{"compound": "PtIrBaS6", "space_group": "P312", "method": "OFR2", "calculated energy band gap [eV]": 0.0}
{"compound": "AlTi3B4", "space_group": "Pmmm", "method": "OFR2", "N(E) within ~0.4 eV of EF [states/eV per atom]": 0.442}
{"compound": "In3Hf5", "space_group": "Cmmm", "system": "neutral Hf vacancy (site 3 of 3), 32-atom host supercell", "method": "DFT-r2SCAN", "average displacement of first-nearest-neighbor atoms away from the defect site [angstrom]": -0.021, "maximum host-atom displacement Δr_max [angstrom]": 0.071}
{"compound": "ScCuB", "space_group": "Cmcm", "method": "GAM", "calculated energy band gap [eV]": 0.0}
{"compound": "AgCaGe2", "space_group": "Pnma", "system": "substitutional Y on the Ca site, 1/8 substitution", "method": "DFT-PBEsol", "substitution energy E_sub [eV]": -0.4}
{"compound": "MoRh2O6", "space_group": "P42/mnm", "method": "DFT-PBEsol", "cell volume per atom [Å³/atom]": 11, "measured": "volume 10.68 Å³/atom (diffraction)"}
{"compound": "CuCa3N2S", "space_group": "P4/mmm", "method": "DFT-HSE06", "net magnetic moment μ [μ_B/atom]": 0.1}
{"compound": "NbMg2Sb3", "space_group": "Cmcm", "method": "DFT-PBEsol", "cell volume per atom [Å³/atom]": 24}
{"compound": "IrSc2Mg", "system": "film with its surfaces parallel to the (110) planes, about 9 Å thick, orientation given in the ordered crystal's axes, with rhodium in place of the outermost iridium", "method": "DFT-HSE06", "work function φ [eV]": 3.7}
{"compound": "W3B2", "space_group": "P4/mbm", "system": "neutral W vacancy (4-fold site), 30-atom cell", "method": "DFT-r2SCAN", "average displacement of first-nearest-neighbor atoms away from the defect site [angstrom]": -0.009, "maximum host-atom displacement Δr_max [angstrom]": 0.075}
{"compound": "SnGeSSe3", "space_group": "P3m1", "method": "rVV10", "remark": "doubtful: it relaxed to a cell whose proportions differ from the given one's by over 8%", "elastic tensor component C33 [GPa]": 29.73, "elastic tensor component C44 [GPa]": 5.87, "Voigt-Reuss-Hill Poisson ratio ν_VRH": 0.349}
{"compound": "SnIn5Sr3Ba2", "space_group": "P-6m2", "system": "neutral Sn on the In site (10-fold site), 33-site supercell, all Δμ = 0 relative to the elemental phases", "method": "DFT-HSE06", "remark": "doubtful: it includes the strain energy of another functional's geometry", "E_form [eV]": -0.3}